Compound; Symmetry; System; measured; Functional; Volume [Å³ per atom]
Pb2AlNbO6; P4/mmm; -; -; DFT (r2SCAN); 12
CuInCl4; I-4; -; -; vdW-DF3-opt2; 25
AlVO4; C2/m; -; -; DFT (r2SCAN); 11
RbPtH2; Cmcm; -; -; DFT (r2SCAN); 20
Mg3Rh2Cu; P4/mmm; -; -; PET-OMAD-S (machine-learned potential); 15
Ti3N4; R-3m; -; -; DFT (r2SCAN); 10
B4PAsSb2; Amm2; (010)-plane biaxial strain: +1.5%; -; DFT (PBEsol); 15
InGa2Al; R-3m; -; -; mBEEF; 20
TlScF6; R-3; -; -; PET-OMat-S (machine-learned potential); 17
stannite Cu2HgSnSe4; -; -; volume 24.25 Å³/atom (diffraction); HISS; 25
ZrZnAl2; P4/mmm; -; -; PET-OMat-S (machine-learned potential); 17
ZrS2; R-3m; -; -; rVV10; 23
VPd2Au; P4/mmm; uniaxial strain ε = +1.5% along [100]; -; TM; 15
TaW4Ti; Cmm2; -; -; DFT (PBEsol); 16
TiNbSnC; P-6m2; -; -; DFT (r2SCAN); 15
GaAl3P2As2; R3m; -; -; DFT (PBEsol); 22